At the r²SCAN level, orthorhombic CaAl2ThO6 in No. 31 (temperature: 300) shows a ratio of the best direction's lattice thermal conductivity to the worst's at 300 K by the Boltzmann equation in r2SCAN of 1.14, a share of the lattice thermal conductivity that is tunnelling between modes at 300 K by the Boltzmann equation in r2SCAN of 12 % and a share of the heat-carrying phonons' scattering that is by four-phonon collisions at 300 K by the Boltzmann equation in r2SCAN of 5 %. At the r2SCAN, averaged at 300 K level, orthorhombic BeGeN2 in No. 26 shows a mean hole mass of 1.05 mₑ. According to r2SCAN+rVV10, monoclinic CrPTe3 in No. 12 has a largest atomic moment of 3.10 μB, a magnetisation of 0.24 T, a size of the spin polarisation at Fermi level of 12 % and a lead of parallel spins over the best other order of 5.8 meV per magnetic atom. At the vdW-DF-cx level, SnSiP in P-3m1 shows a density of 4.48 g/cm³ and a states at Fermi level of 0.24 per eV per atom. According to r²SCAN, cubic Cs2RbSbO3 in No. 198 has a volume of 26.1 Å³ per atom. According to r2SCAN, averaged at 300 K, trigonal BeGa2O4 in No. 164 has a mean hole mass of 1.30 mₑ. At the r²SCAN level, tetragonal RbNaO in No. 129 shows a calculated least direct gap of 3.03 eV. At the HSE level, orthorhombic InS in No. 58 shows a calculated least direct gap of 2.65 eV, a density of 4.78 g/cm³ and an energy above competing phases of 18 meV/atom. Experiment gives InS (Pnnm) a smallest direct gap of 2.45 eV (single crystal, 290 K, electroreflectance) and a density of 5.18 g/cm³.